crystal	symmetry	case	theory	remark	result	measured
Te₂AsPI₂	Pm, #6	-	LDA+SOC	doubtful: it includes the strain energy of another functional's geometry	ΔE_mix vs. P3m1 TeAsI and P3m1 TePI 2.432 meV/atom	-
ordered Ba₀.₅Sr₀.₅ScTe₃	Cm, #8	-	PBEsol	doubtful	orientationally averaged electronic relative permittivity εr,∞ 10.26; static refractive index n(0) averaged over directions 3.203	-
TlSr₂NaCl₆	R3, #146	-	PBEsol	-	elastic modulus C33 26.40 GPa; elastic modulus C44 9.37 GPa; Poisson's ratio (Voigt–Reuss–Hill average) 0.363; longitudinal wave velocity of the polycrystalline aggregate 3.130 km/s; shear sound speed (polycrystalline) 1.450 km/s; elastic Debye temperature θD 155.2 K	-
Al₃PtLa	I4mm, #107	-	HSE06	-	calculated E_gap 0.00 eV	-
CsCl-type AlRu	-	uniaxial strain ∥ [111]: -4.5%, transverse dimensions constant	r2SCAN	-	lowest ω_opt(Γ) (< 0 if imaginary) 328.6 1/cm; 300 K lattice-scattering resistivity in the basal plane 6.244 micro-ohm cm; phonon-limited resistivity along the c axis at 300 K 5.840 micro-ohm cm; λe-ph 0.367; mean free path of electrons at 300 K 9.659 nm	unstrained AlRu (Pm-3m): resistivity 14.3 μΩ cm (polycrystal, 300 K, van der Pauw)
InSc₃S₆	R3, #146	-	WC	-	calculated Eg^dir 1.755 eV	-
Mg4VO5	I4/m	-	PBEsol	not the ground state	elastic modulus C44 115.8 GPa; maximum spin magnetic moment on a single atom 2.276 μ_B; Poisson's ratio (Voigt–Reuss–Hill average) 0.212; longitudinal wave velocity of the polycrystalline aggregate 8.989 km/s; shear sound speed (polycrystalline) 5.431 km/s; elastic Debye temperature θD 845.6 K	-
SnZnAg₂S₃Se	Cm, #8	-	r2SCAN	-	calculated Eg^dir 0.497 eV	-
Zn₂Cd₂CaTe₅	Imm2, #44	-	PBEsol	-	lowest ω_opt(Γ) (< 0 if imaginary) 14.07 1/cm	-
Hf2Ti3VN6	P-3m1	-	HSE06	-	calculated E_gap 0.00 eV	-
ordered ZnS₀.₂₅Se₀.₂₅Te₀.₅	I-42m, #121	-	PBEsol	doubtful	orientationally averaged electronic relative permittivity εr,∞ 8.115; directionally averaged lattice thermal conductivity κL at 300 K 10.47 W/m·K; κph(300 K) perpendicular to the c axis 10.88 W/m·K; lattice thermal conductivity in the c direction at 300 K 9.642 W/m·K; direction-averaged lattice contribution to the thermal conductivity at 300 K with every element isotopically pure 10.84 W/m·K; static refractive index n(0) averaged over directions 2.849	-
delafossite CuLaO₂	-	biaxial ε∥ = +2.4%, (0001) plane	PBEsol+U	-	energy difference ΔE with respect to the unstrained lattice 10.45 meV/atom; mean in-plane stress (negative in compression) 4.006 GPa	-
ordered Ti₀.₇₅Hf₀.₂₅Zn	P4/mmm, #123	-	PBEsol	-	average volume per atom 15.5 Å³ per atom	-
Au₂Cs₃Br	P4/mmm, #123	-	PBEsol	-	elastic Debye temperature θD 115.9 K	-
InAu₂Sr	R-3m, #166	-	HSE06	-	E_f -0.57 eV/atom	-
BiCa₂NaO	P4/mmm, #123	-	PBEsol	-	bulk modulus B0 53 GPa	-